Calculated properties

ordered GaTe0.125Se0.875 [P3m1, no. 156], under uniaxial strain of -1.5% in the [11-20] direction by PET-MAD-S 1.6+D3(BJ) (machine-learned potential) → volume 24.9 A^3/atom
AgCd2AlS4 (silver cadmium aluminum sulfide) [I-42m, no. 121] by vdW-DF3-opt1 → heat of formation -0.79 eV atom⁻¹
Mg2CdHgS2Se2 [Pmm2, no. 25], +3% (010) biaxial strain by GGA-PBEsol (remark: doubtful) → average electronic part of the relative permittivity 6.375, static refractive index n(0) averaged over directions 2.525
SrMgAg2Si2 (strontium magnesium silver silicide) [P-3m1, no. 164] by r²SCAN → volume 20.8 A^3/atom
IrCuMg4 intermetallic [P4/mmm, no. 123] by HSE → calculated energy band gap 0.00 eV
zinc-blende BeS [F-43m, no. 216], under uniaxial strain of -1% in the [001] direction by GGA-PBEsol → strain energy 0.588 meV atom⁻¹, longitudinal stress in uniaxial tension (+) or compression (−) -1.201 GPa
ScRuCoIn intermetallic [F-43m, no. 216] by DFT-LDA → electronic density of states near the Fermi level (within about 0.2 eV) 1.175 states/eV per atom, mean carrier speed at the Fermi energy 2.406 10⁵ m/s
SnSiGe2 [Pmm2], at 1.5 GPa by HSE → volume 24.4 A^3/atom
WSnS2Se2 [P-3m1, no. 164] by rVV10 → softest optical mode frequency at q = 0 (negative if unstable) 27.18 1/cm
K3Tl2InO6 (potassium thallium indium oxide) [C2/m, no. 12] by r2SCAN+D3(BJ)-ATM (remark: doubtful) → harmonic mean of the directional hole effective masses 1.761 m_e
zinc-blende AlP [F-43m, no. 216] by DFT-LDA → average electronic part of the relative permittivity 8.327, static refractive index n(0) averaged over directions 2.886, birefringence (n_e − n_o) 0.000 [experiment: electronic permittivity 7.54, refractive index 3 (zincblende, 300 K)]
AcCuF6 (actinium copper fluoride) [C2/m, no. 12], pressurized to 7.5 GPa by HSE → cell parameter a 6.057 Å, b-axis lattice constant 7.002 Å, lattice parameter c 4.627 Å, crystal density 7.020 g/cc, nearest-neighbor distance averaged over all atoms 1.945 Å, shortest bond length from Ac to its first coordination sphere 2.592 Å
Y2CBr2 [R-3m, no. 166], +1.2% shear deformation between [11-20] and [0001] by HSE06+D3 → calculated energy band gap 1.63 eV
Pt7Ni2 intermetallic [P-31m, no. 162], pressurized to 5 GPa by HSEsol → volume 14.0 A^3/atom
AgSc2Au [Fm-3m], on the lattice of MgSc2Au by WC → electronic density of states near the Fermi level (within about 0.2 eV) 0.827 states/eV per atom, mean carrier speed at the Fermi energy 3.976 10⁵ m/s
RbNaZnF6 (rubidium sodium zinc fluoride) [P312, no. 149] by WC (remark: doubtful: a missing or small moment may come from starting with too little spin, or none) → electronic density of states near the Fermi level (within about 0.2 eV) 1.482 states/eV per atom
RbHg2InSe4 [I222] by GGA-PBEsol → heat of formation -0.54 eV atom⁻¹
Zr3O4 [I4/mmm] by HISS → volume 12.1 A^3/atom
In2GaP3 (indium gallium phosphide) [I-4m2, no. 119], pressurized to 8 GPa by HSE → calculated minimum direct band gap 2.155 eV
GaAl2P2N [Imm2, no. 44] by GGA-PBEsol → longitudinal wave velocity of the polycrystalline aggregate 7.406 km s⁻¹, transverse elastic wave velocity in the polycrystal 4.095 km s⁻¹, Debye temperature (elastic) 531.3 K
monoclinic Ga2S3 [Cc] by PET-OMat-S (machine-learned potential) → volume 22.9 A^3/atom [experiment: volume 21.34 Å³/atom (294 K, diffraction)]
MoNi2 intermetallic [P6/mmm, no. 191] by WC → electronic density of states near the Fermi level (within about 0.2 eV) 0.914 states/eV per atom, mean carrier speed at the Fermi energy 3.834 10⁵ m/s
TiPdGe (titanium palladium germanide) [F-43m, no. 216], -0.75% (110) biaxial strain by revPBE0 → volume 17.2 A^3/atom [experiment: unstrained TiPdGe (P-62m): volume 15.52 Å³/atom (293 K, diffraction)]
TiPtGe (titanium platinum germanide) [P-6m2, no. 187] by GGA-PBEsol → C33 253.2 GPa, C44 71.61 GPa, Poisson's ratio (Voigt–Reuss–Hill average) 0.331, longitudinal wave velocity of the polycrystalline aggregate 4.920 km s⁻¹, transverse elastic wave velocity in the polycrystal 2.472 km s⁻¹, Debye temperature (elastic) 334.1 K